r²SCAN-L predicts that RuLiF6 [P312, no. 149] has a largest on-site spin moment of 2.082 Bohr magnetons. WC gives Mn2SrNAs [Cmcm, no. 63] (keeping the CaMn2NAs lattice) a largest on-site spin moment of 2.284 Bohr magnetons. DD-RSH-CAM predicts that VSc3O4Br4 [Fmm2, no. 42] (under 1.5 GPa) has a largest on-site spin moment of 1.695 Bohr magnetons. PBEsol+U+SOC gives VCa2O3 [Immm, no. 71] (-1.6% strain applied along the [010] axis) a largest on-site spin moment of 2.570 Bohr magnetons and a largest single-atom μ_orb (magnitude) of 0.038 Bohr magnetons. r²SCAN predicts that IrBaF6 [R-3m, no. 166] (remark: doubtful: the cells may be in different spin or electronic states, so their differences needn't come from the stated change) has a largest on-site spin moment of 0.573 Bohr magnetons. Experiment gives FeCaOSe (Cmc21) an ordered moment of 3.52 μB (for Fe, 5 K, powder neutron diffraction). PBE0 predicts that FeCaOSe [P21, no. 4] has a largest on-site spin moment of 3.511 Bohr magnetons. mTASK predicts that FeTlB2O6 [R-3, no. 148] (keeping the InFeB2O6 lattice) has a largest on-site spin moment of 4.355 Bohr magnetons. optB88-vdW+U predicts that CuSrO6I [P312, no. 149] (-0.75% strain applied along the [1-100] axis) has a largest on-site spin moment of 0.903 Bohr magnetons. Measurements on unstrained MoNiO4 (C2/m) find an ordered moment of 1.62 μB (for Ni, 1.5 K, neutron powder diffraction). r²SCAN predicts that wolframite-type MoNiO4 (-3% (001) biaxial strain) (remark: not the ground state) has a largest on-site spin moment of 1.617 Bohr magnetons, a strain energy per atom of 17.79 meV atom⁻¹ and a mean in-plane stress (negative in compression) of -9.380 GPa. r²SCAN gives LiMn2GaO4 [I-42m] (remark: not the ground state) a largest on-site spin moment of 4.197 Bohr magnetons. In experiments on FeNaO2 (β, Pna21), the ordered moment is 4.2 μB (for Fe, 290 K). LDA+U gives α-FeNaO2 [R-3m, no. 166] (remark: not the ground state) a largest on-site spin moment of 4.169 Bohr magnetons. TPSSh gives AlGdTe2 [P1, no. 1] a largest on-site spin moment of 6.781 Bohr magnetons. rVV10 predicts that FeF4 [Cmmm] (remark: not the ground state; doubtful: the result may have an error that comes from the set-up or the analysis) has a largest on-site spin moment of 3.011 Bohr magnetons. HSE06 gives NiLaO4 [P-1, no. 2] (-2% strain applied along the [001] axis) a largest on-site spin moment of 0.872 Bohr magnetons, a strain energy per atom of 2.074 meV atom⁻¹ and a σ_uniaxial (tensile > 0) of -2.451 GPa. PBEsol predicts that IrRbF6 [R-3m, no. 166] has a largest on-site spin moment of 0.992 Bohr magnetons. LDA gives MgMnCr4Se8 [F-43m] a largest on-site spin moment of 3.976 Bohr magnetons. HISS gives TiCrSiC3 [P3m1, no. 156] (keeping the WTiSiC3 lattice) a largest on-site spin moment of 2.353 Bohr magnetons. DD-r²SCANH gives NiYScSiO6 [R3] a largest on-site spin moment of 1.737 Bohr magnetons. OFR2 predicts that CrSbF6 [R-3] (+1.5% shear strain between [1-100] and [0001]) has a largest on-site spin moment of 2.816 Bohr magnetons. PBEsol predicts that full-Heusler TiFe2Ge [Fm-3m] (on the lattice of TiFe2Si) has a largest on-site spin moment of 0.000 Bohr magnetons. r²SCAN+rVV10 gives NiCuBa2O4 [C2/m, no. 12] (-1% (001) biaxial strain) a largest on-site spin moment of 0.563 Bohr magnetons, a strain energy per atom of 2.029 meV atom⁻¹ and a mean in-plane stress (negative in compression) of -2.117 GPa. r²SCAN+rVV10 gives TlMoOCl4 [C2, no. 5] (-1.5% (100) biaxial strain) a largest on-site spin moment of 0.468 Bohr magnetons, a strain energy per atom of 1.740 meV atom⁻¹ and a mean in-plane stress (negative in compression) of -0.819 GPa. LDA gives VRb2F4 [I4/mmm, no. 139] (-1% (001) biaxial strain) a largest on-site spin moment of 2.574 Bohr magnetons. HSE06 predicts that ReLi2Cl6 [R-3, no. 148] has a largest on-site spin moment of 2.141 Bohr magnetons.